DFT results

PBEsol+D3 predicts that ordered Sr0.5Ca0.5MgCu2 [P4/mmm] (2 + 2 superlattice) has a density of states within about 0.4 eV of the Fermi level of 0.430 states/eV per atom.
PET-OMat-S (machine-learned potential) gives CuPdAu2Ni2Sn4 [P3m1] (2 + 2 superlattice) a volume of 18.5 Å³/atom.
vdW-DF2 predicts that C15 TaV2 [Fd-3m] has a density of states within about 0.4 eV of the Fermi level of 1.475 states/eV per atom, a shear modulus (Hill average) of 42.94 GPa, a Young's modulus (Hill average) of 119.4 GPa, an elastic constant C11 of 239.1 GPa, an elastic constant C12 of 153.3 GPa and an elastic constant C44 of 42.97 GPa. Measurements on it find a shear modulus of 47.8 GPa (10 K, resonant ultrasound spectroscopy). Measurements on TaV2 (alloy, Im-3m) find a Young's modulus of 143.8 GPa (295 K, resonant ultrasound spectroscopy).
GLLB-SC predicts that chalcopyrite ZnSiAs2 has a calculated band gap of 2.00 eV. In experiments on it, the band gap is 1.7 eV.
Stillinger-Weber (force field) gives Cd3Zn3Se2Te4 [Pm] a bulk modulus of 55 GPa.
DFT-r2SCAN predicts that MgAlGaSe4 [P2] (2 + 2 superlattice) (remark: doubtful) has a hole mass (harmonic mean over directions) of 0.953 m_e.
mBEEF predicts that PdPtB [Pmn2_1] (1 + 1 superlattice) has a volume of 12.6 Å³/atom.
TPSS gives TiGaRuIr [F-43m] (1 + 1 superlattice) (remark: doubtful: it includes the strain energy of another functional's geometry) a formation energy of -0.83 eV/atom.
optPBE-vdW gives an isolated sheet of InSb2Te4 (two layers, turned 180°, Te over Te) a calculated band gap of 0.00 eV.
r²SCAN-L predicts that tetragonal MoGe2 has a density of states within about 0.4 eV of the Fermi level of 0.246 states/eV per atom.
MACE-MPA-0 (machine-learned potential) predicts that CaYSeS [P4/mmm] (1 + 1 superlattice) has a formation energy of -1.95 eV/atom.
rev-vdW-DF2 gives TaSeS [R3m] (2 + 2 superlattice) a density of states within about 0.4 eV of the Fermi level of 0.655 states/eV per atom.
DFT-r2SCAN gives Mn [P6/mmm] a density of states within about 0.4 eV of the Fermi level of 1.113 states/eV per atom.
HSE12s gives rock-salt HgSe a calculated band gap of 0.00 eV. When HgSe (F-43m) is measured, the band gap is 0.0 eV (zero-gap material).
DFT-PBEsol gives Mn3Fe3Ge2 [Pmmm] (1 + 1 superlattice) (remark: doubtful) a volume of 11.2 Å³/atom.
DFT-r2SCAN predicts that Nb2MoRu4Ag [P4/mmm] has a lattice constant a of 4.373 Å, a lattice constant c of 6.418 Å, a density of 10.74 g/cm³, a mean distance to the nearest neighbour of 2.693 Å and a mean distance from Nb to its 8 nearest neighbours of 2.712 Å.
SCAN+rVV10 predicts that rutile SnO2 [P42/mnm] has a hole mass (harmonic mean over directions) of 1.410 m_e.
LDA (VWN) gives Cu5Al [P-62m] a density of states within about 0.4 eV of the Fermi level of 0.290 states/eV per atom.
MACE-MPA-0 (machine-learned potential) gives BaSrCaMgCd2Sb2As2 [Cm] (1 + 1 superlattice) a bulk modulus of 39 GPa.
DFT-r2SCAN gives Mn4FeCoNi2 [Pmmm] (1 + 1 superlattice) a net magnetic moment of 2.15 μB/atom.
MACE-MPA-0 (machine-learned potential) predicts that ordered Co3Al0.5Ga0.5 [P4/mmm] (1 + 1 superlattice) has a shear modulus (Hill average) of 65.27 GPa, a Young's modulus (Hill average) of 173.9 GPa, a Poisson's ratio (Hill average) of 0.332, a longitudinal speed of sound in a polycrystal of 5.662 km/s, a transverse speed of sound in a polycrystal of 2.837 km/s and an elastic Debye temperature of 419.4 K.
BEEF-vdW gives LaPdGaN [P4/nmm] a formation energy of -0.92 eV/atom.
SOGGA gives Cr2Mn3In [P4/mmm] a volume of 12.1 Å³/atom.
DFT-r2SCAN predicts that Ba2CuAgSb2 [P-6m2] (1 + 1 superlattice) has a bulk modulus of 46 GPa.